Task: estimate the DFT-PBEsol result for F_C in MoTaCN in R3m (site fraction 1/7).
Answer: substitution energy E_sub -1.58 eV

Q: What does DFT-PBEsol give for Ru6YLaB4 in P6/mmm?
A: The DOS within ~0.4 eV of EF is 0.718 states/eV per atom.

Q: What does DFT-PBEsol give for a nanosheet of MoSTe (remark: doubtful)?
A: The ionization potential is 5.93 eV.

Q: What does PBE+D3(BJ) give for zinc-blende CdTe in F-43m?
A: The theoretical band gap is 0.75 eV.
Experimentally, it has a band gap of 1.5 eV (bulk).

Task: estimate the DFT-PBEsol result for Se substituting for S in AgCuS in Pnma (1 in 8).
Answer: theoretical max. energy gap near EF 0.356 eV and theoretical energy of the lowest unoccupied state relative to the highest occupied state 0.356 eV
Measurements on undoped AgCuS (room-temperature orthorhombic (beta), Cmc21) find a band gap of 0.9 eV (optical diffuse reflectance).

Q: What does DFT-PBEsol give for the (1 0 0) NiPtGeSi surface in Pmn21 (3.5 Å thick layer)?
A: The DOS within ~0.2 eV of EF is 0.641 states/eV per atom.

Q: What does DFT-PBE give for a (11-20)-oriented film of GaIn2As3 (parent-cubic {110} orientation, with a thickness of about 11 Å)?
A: The ionization potential is 4.87 eV.

Task: estimate the LAK result for LaCeB4C4 in P4/m (remark: doubtful: it includes the strain energy of another functional's geometry).
Answer: enthalpy of formation -0.51 eV atom⁻¹

Task: estimate the PET-MAD-S 1.6 (machine-learned potential) result for the (100) surface of FeNiB2 in Pmn21 (7.7 Å film).
Answer: surface formation energy 3.07 J m⁻²

Q: What does DFT-PBE give for the (1 1 0) face-centered cubic Sn surface (5.1 Å thick layer)?
A: The DOS within ~0.2 eV of EF is 0.708 states/eV per atom.

Q: What does DFT-PBE give for AlAuLaMg in F-43m (remark: without LO-TO splitting)?
A: The highest optical phonon frequency at Γ is 216 1/cm.

Task: estimate the optB88-vdW result for a sheet of ReSSe in P-3m1 (3 layers) (remark: doubtful).
Answer: workfunction 4.41 eV

Task: estimate the DFT-PBEsol result for In_Mg in ZrMgN2 in R-3m (site fraction 1/7).
Answer: substitution energy E_sub 2.81 eV

Q: What does DFT-PBEsol give for the (0 1 0) HfSiO4 surface in Cmmm (9.8 Å thick layer)?
A: The ionization potential is 6.85 eV.

Task: estimate the SCAN result for the (0001) alpha-quartz GeO2 surface in P3221 (5.7 Å thick layer) (remark: doubtful: it includes the strain energy of another functional's geometry).
Answer: surface formation energy 1.92 J m⁻²

Task: estimate the DFT-PBEsol result for the (11-20) surface of Li2Pt in P6/mmm (6.3 Å film).
Answer: DOS within ~0.2 eV of EF 0.284 states/eV per atom

Task: estimate the EAM (force field) result for NiPtCu4Fe2 in Amm2.
Answer: volume per atom 11.7 Å3/atom

Q: What does HSE06@PBE give for a (110)-oriented film of BP (≈10 Å thick, P → As substitution at the outermost P sites)?
A: The theoretical minimum direct energy gap is 2.497 eV.

Q: What does PET-OMAD-S+D3(BJ) (machine-learned potential) give for P_Al⁰ (site 4 of 4) in ordered AlP0.75Sb0.25 in Cm (pure-element reservoirs, 32-atom supercell)?
A: The formation energy E_f is 2.69 eV.

Task: estimate the DFT-PBEsol result for ZnSc2O4 spinel.
Answer: lattice parameter a 8.711 Å, crystal density 4.408 g/cm³, average nearest-neighbor distance 2.043 Å and average distance between Zn and its 4 nearest neighbours 2.018 Å

Task: estimate the PET-OMAD-S+D3(BJ) (machine-learned potential) result for Hg substituting for Ga in In2GaAlAs4 in R3m (1 in 4).
Answer: substitution energy E_sub 1.12 eV

Task: estimate the DFT-PBEsol result for orthorhombic VCrO4.
Answer: highest spin moment of any atom 2.745 μ_B
As measured, it has an ordered moment of 2.1 μB (powder, for Cr, 4.2 K, low-resolution neutron diffraction).

Q: What does DFT-PBE give for SrCaNbTiO6 in Pmmm (remark: doubtful: the cell and its end members may not have kept one structure)?
A: The Sr2NbTiO6–Ca2NbTiO6 mixing energy (P4/mmm endmembers as reference) is 1.368 meV/atom.

Task: estimate the DFT-PBEsol result for Ti2TaMo3 in Cmmm.
Answer: DOS within ~0.2 eV of EF 1.083 states/eV per atom, polycrystalline shear modulus in the Voigt-Reuss-Hill approximation 57.17 GPa and VRH Young's modulus 156.9 GPa